First-principles data

LDA gives PbTiO2S (#38) a calculated band gap Eg of 0.84 eV.
RPBE gives Ag2PtO2 (#166) (fixed Ag2NiO2 cell) a mean density of states in a window of roughly ±0.2 eV centred on EF of 0.374 states/eV per atom.
PBE+D3(BJ) predicts that Rb2CaH2Cl2 (P4/mmm) has a lowest q = 0 optical phonon frequency ν_opt (minus sign if imaginary) of 41.43 cm^-1, a ⟨ε∞⟩ of 2.526, an orientationally averaged refractive index in the long-wavelength limit of 1.589 and a birefringence n∥ − n⊥ relative to the optic axis of -0.075.
PBE gives CdMnS2 (#156) (remark: not the ground state; without LO-TO splitting) a highest Γ-point phonon frequency of 290 cm^-1.
r2SCAN predicts that Ba2SrWO6 (#148) (-0.5% strain applied along the [0001] axis) has a volume per atom of 15.9 A^3/atom.
WC predicts that MgCd5S3Se3 (P3m1) (remark: doubtful: it includes the strain energy of another functional's geometry) has a ΔEf of -0.71 eV per atom.
PBE predicts that Pb2GaVO6 (#123) (at 12 gigapascals) (remark: doubtful: the k-mesh, or the interpolation on it, may be too coarse) has a mean density of states in a window of roughly ±0.2 eV centred on EF of 0.056 states/eV per atom.
r2SCAN gives ZnNi2O4 (I41/a) a mean density of states in a window of roughly ±0.4 eV centred on EF of 0.440 states/eV per atom, a near-EF spin polarization of 99.96 % and a largest local spin magnetic moment μ_spin of 0.947 Bohr magnetons.
TPSS gives ZrTiH4 (#12) (-3% equibiaxial strain in (001)) (remark: doubtful: it includes the strain energy of another functional's geometry) a strain energy Es of 4.452 meV atom⁻¹.
MACE-MPA-0 (machine-learned potential) gives gallium bismuthide (#221) (remark: doubtful: the cell is unstable against strain in DFT) a C11 of 49.70 GPa, a C12 of 54.45 GPa and a C44 of 13.07 GPa.
optB88-vdW predicts that a 2D form of GeSb2S4 (+0.5% equibiaxial in-plane strain) (remark: doubtful) has a CBM depth below vacuum of 5.12 eV.
PBE gives AgCu2Co2 (#160) a calculated band gap Eg of 0.00 eV.
HSE06@PBE predicts that CsTlF3 (#225) (+2% equibiaxial strain in (001)) has a calculated band gap Eg of 2.85 eV.
HSE06@PBE predicts that BaPbSn2O6 (#123) has a calculated band gap Eg of 2.88 eV.
PBE predicts that Mo2ZrN3 (#194) has a ρ_calc of 8.377 g/cm³, an average nearest-neighbor distance ⟨dNN⟩ of 2.169 Å, a cell parameter a of 2.976 Å and a unit cell dimension c of 16.80 Å.
RPBE predicts that Fe5Co4Ni (#65) (+2.4% biaxial strain in (001), no Poisson relaxation) has a total magnetic moment per atom of 2.18 Bohr magnetons per atom. Experiment gives unstrained Fe5Co4Ni (alloy, Im-3m) a saturation moment per atom of 2.126 μB (300 K, VSM saturation at room temperature).